First-principles data

| Compound | Space group | Case | Functional | Remark | Result | measured |
|---|---|---|---|---|---|---|
| CaPdZnGe | R3m | - | LDA | - | volume 19.3 Å³/atom | - |
| CsCl3 | R-3m | - | LDA | - | formation energy -1.22 eV/atom | - |
| Mg3ZnS2Se2 | C2 | - | r2SCAN | - | calculated band gap 3.24 eV | - |
| tetragonal MgZn4O5 | No. 139 | (100) plane strained biaxially by -0.75% | PET-OMAD-S (machine-learned potential) | - | volume 9.6 Å³/atom | - |
| rhombohedral CsClF6 | No. 148 | (0001) plane strained biaxially by +0.8% | SevenNet-l3i5 (machine-learned potential) | - | energy relative to the unstrained cell 0.127 meV/atom; mean in-plane stress, positive in tension 0.136 GPa | - |
| monoclinic Hf2TiSSe5 | No. 8 | - | HSE06+D3(BJ) | - | formation energy -1.49 eV/atom | - |
| rhombohedral In5N3Sb2 | No. 166 | - | PBEsol | without LO-TO splitting | highest zone-center phonon 468 cm-1 | - |
| CuPt-ordered InGaP2 | - | - | HSE06 | doubtful: it includes the strain energy of another functional's geometry | formation energy -0.38 eV/atom | - |
| hexagonal CsMgI3 | No. 194 | - | HSE06 | - | calculated smallest direct gap 4.280 eV | band gap 4.8 eV (CsNiCl3 type, approximate value) |
| B2 CoFe | - | (111) plane strained biaxially by -1% | PET-OMat-S (machine-learned potential) | - | volume 11.3 Å³/atom | unstrained CoFe (Pm-3m): volume 11.66 Å³/atom (diffraction) |
| WP2 | Cmc21 | -1% biaxial strain in the (001) plane | HSE06 | - | volume 14.3 Å³/atom | unstrained WP2 (Cmc21): volume 14.64 Å³/atom (diffraction) |
| Pb4CdSTe4 | R-3m | -0.8% biaxial strain in the (0001) plane | PET-OMAD-S (machine-learned potential) | - | energy relative to the unstrained cell 0.713 meV/atom; mean in-plane stress, positive in tension -0.497 GPa | - |
| rhombohedral Pb2CdSnTe4 | No. 160 | - | optB88-vdW | - | formation energy -0.38 eV/atom | - |
| tetragonal Tl2MgGeS4 | No. 121 | - | AM05 | - | volume 24.1 Å³/atom | - |
| rhombohedral GaAl3PSb3 | No. 160 | - | LDA | - | density of states within about 0.2 eV of the Fermi level 0.040 states/eV per atom | - |
| trigonal MgCdHg2Se4 | No. 156 | - | r2SCAN+SOC | - | volume 28.4 Å³/atom | - |
| monoclinic Ga2S3 | Cc | at 4 GPa | r2SCAN | - | lattice constant a 10.86 Å; lattice constant b 6.264 Å; lattice constant c 6.919 Å; density 3.881 g/cm³; change in volume -8.239 % | Ga2S3 (Cc) at ambient pressure: density 3.65 g/cm³ (298 K); Ga2S3 (monoclinic alpha'-Ga2S3, Cc): a = 11.127, b = 6.412, c = 7.038 Å (300 K, powder XRD, on the paper's own axes) |
| cubic Li3Zn | No. 225 | - | r2SCAN | - | density 2.190 g/cm³; mean distance to the nearest neighbour 2.769 Å; lattice constant a 6.394 Å; mean distance from the Zn site to its 8 nearest neighbours 2.769 Å | - |
| Al3InS6 | Cm | - | WC | doubtful: it includes the strain energy of another functional's geometry | energy of mixing from In2S3 and Al2S3 in the I41md structure -1.512 meV/atom | - |
| rhombohedral BiFeB2O6 | No. 148 | constrained to the YFeB2O6 lattice | PBEsol+SOC | - | calculated band gap 0.17 eV | - |
| triclinic LiRuCl6 | No. 2 | - | PBEsol | - | volume 21.1 Å³/atom | - |
| RbLiZnF6 | P312 | on the lattice of RbLiHgF6 | PET-MAD-S 1.6 (machine-learned potential) | without LO-TO splitting | highest zone-center phonon 461 cm-1 | - |
| A15 Nb3Pt | No. 223 | - | r2SCAN | - | density 11.38 g/cm³; mean distance to the nearest neighbour 2.662 Å; lattice constant a 5.172 Å; mean distance from the Nb site to its 14 nearest neighbours 3.005 Å | density 11.5 g/cm³, a = 5.165 Å (single crystal, 300 K, single-crystal X-ray diffraction) |
| InGaBP3 | Imm2 | on the lattice of InGaBAs3 | HSE06 | - | calculated band gap 1.18 eV | - |